Calculated properties

AlN (Fm-3m, cubic) by r2SCAN => average volume per atom 8.2 A^3/atom [experimental value: AlN (P63mc): volume 10.43 Å³/atom (diffraction)]
C14 TiZn$_2$ (P6$_3$/mmc, hexagonal), Ti 2p photoelectron line, reference: titanium, in space group 194 by r2SCAN => binding energy with respect to E$_F$ 453.54 eV, shift in binding energy -0.26 eV, initial-state contribution to the core-level shift 0.12 eV, final-state contribution to the core-level shift -0.37 eV